Calculated properties

[HSE06+BSE] Ca2AlGaNb2O10 (C2, #5): binding energy of the first direct exciton = 0.792 eV, n(589 nm) with excitonic effects = 2.153
[HSE06+BSE] SrBiF5 (C2/c, #15): binding energy of the first direct exciton = 1.120 eV, lowest bright exciton energy = 4.921 eV, n(589 nm) with excitonic effects = 1.823
[HSE06+BSE] SrPbTi2SnO8 (Cm, #8): binding energy of the first direct exciton = 0.628 eV, lowest bright exciton energy = 3.132 eV, n(589 nm) with excitonic effects = 2.270
[G0W0+BSE] Ca3WO6 (C2/m): binding energy of the first direct exciton = 1.383 eV, lowest bright exciton energy = 4.075 eV, n(589 nm) with excitonic effects = 2.067
[HSE06+BSE] CsKBi2O4 (C2, #5): binding energy of the first direct exciton = 0.751 eV
[HSE06+BSE] BaSi6N8O (Imm2), -3.6% biaxial strain in the (001) plane, other dimensions held: binding energy of the first direct exciton = 0.668 eV, n(589 nm) with excitonic effects = 2.099
[HSE06+BSE] BN (Fmm2), -1% biaxial strain in the (010) plane: binding energy of the first direct exciton = 0.729 eV, lowest bright exciton energy = 5.149 eV, n(589 nm) with excitonic effects = 2.192; vs experimental value: unstrained BN (4-coordinated): refractive index 2.117 (at 589 nm); unstrained BN (hexagonal, P63/mmc): exciton binding energy 130 meV
[HSE06+BSE] BaCl4 (P-1, #2): binding energy of the first direct exciton = 2.065 eV, lowest bright exciton energy = 3.205 eV
[HSE06+BSE] ferroelectric orthorhombic ZrO2: binding energy of the first direct exciton = 0.572 eV, lowest bright exciton energy = 5.119 eV, n(589 nm) with excitonic effects = 2.240; vs experimental value: ZrO2 (phase not stated): refractive index 2.2 (average index)
[HSE06+BSE] RbAgSiF6 (P312, #149): binding energy of the first direct exciton = 3.139 eV
[HSE06+BSE] SrSF6 (C2, #5), keeping the BaSF6 lattice: binding energy of the first direct exciton = 2.660 eV, lowest bright exciton energy = 3.921 eV, n(589 nm) with excitonic effects = 1.625
[HSE06+BSE] ZnN6 (C2, #5), -2.4% (001) biaxial strain: binding energy of the first direct exciton = 2.076 eV, n(589 nm) with excitonic effects = 1.870
[HSE06+BSE] NO2 (P-1, #2): binding energy of the first direct exciton = 3.953 eV
[HSE06+BSE] reidite (ZrSiO4), P = 15 GPa: binding energy of the first direct exciton = 0.776 eV, lowest bright exciton energy = 5.473 eV, n(589 nm) with excitonic effects = 2.107; vs experimental value: ZrSiO4 (phase not stated) at ambient pressure: refractive index 1.94 (average over directions)
[HSE06+BSE] alpha-LiIO3, P = 2.5 GPa: binding energy of the first direct exciton = 0.851 eV, lowest bright exciton energy = 4.241 eV, n(589 nm) with excitonic effects = 2.163; vs experimental value: LiIO3 (hexagonal, P63) at ambient pressure: refractive index 1.883 (at 633 nm)
[HSE06+BSE] Mg2PN3 (Cmc2_1, #36): binding energy of the first direct exciton = 0.621 eV, n(589 nm) with excitonic effects = 2.141
[HSE06+BSE] NaNCO (R3m, #160): binding energy of the first direct exciton = 2.233 eV, lowest bright exciton energy = 4.051 eV, n(589 nm) with excitonic effects = 1.606; vs experimental value: refractive index 1.627 (F5_1 type, at 589 nm, along c)
[HSE06+BSE] Ca2Cl3F (Pmn2_1, #31): binding energy of the first direct exciton = 0.994 eV, n(589 nm) with excitonic effects = 1.839
[HSE06+BSE] TiP2O6F2 (P-3m1, #164), -1.5% (0001) biaxial strain: binding energy of the first direct exciton = 1.399 eV, lowest bright exciton energy = 3.412 eV, n(589 nm) with excitonic effects = 1.833
[HSE06+BSE] bromellite (BeO): binding energy of the first direct exciton = 0.820 eV, lowest bright exciton energy = 8.714 eV, n(589 nm) with excitonic effects = 1.726; vs experimental value: exciton binding energy 175 meV (wurtzite), refractive index 1.719 (bromellite (wurtzite type), at 589 nm)
[HSE06+BSE] 2H-CuAlO2 (P63/mmc): binding energy of the first direct exciton = 0.541 eV, lowest bright exciton energy = 3.637 eV, n(589 nm) with excitonic effects = 2.442
[HSE06+BSE] RaSnF6 (R-3, #148): binding energy of the first direct exciton = 2.384 eV, lowest bright exciton energy = 5.882 eV, n(589 nm) with excitonic effects = 1.566
[HSE06+BSE] AgGaCl3Br (P1), -1% uniaxial strain along [100]: binding energy of the first direct exciton = 1.221 eV, lowest bright exciton energy = 3.502 eV, n(589 nm) with excitonic effects = 1.865
[HSE06+BSE] rock-salt CaO (Fm-3m, #225), uniaxial ε_[110] = +3%, ε_⊥ = 0: binding energy of the first direct exciton = 0.480 eV, lowest bright exciton energy = 5.060 eV, n(589 nm) with excitonic effects = 2.013; vs experimental value: unstrained CaO (Fm-3m): refractive index 1.837 (at 600 nm)